Calculated properties

When Ba6Al4(B6O13)(B6O14)(BO3)2 (P-1) is calculated with SCAN, the formation energy is -2.99 eV atom⁻¹.

When tetragonal AgInS2 is calculated with rVV10, the cell volume per atom is 25.4 Å³ per atom. In the lab, it shows a volume of 24.16 Å³/atom (diffraction).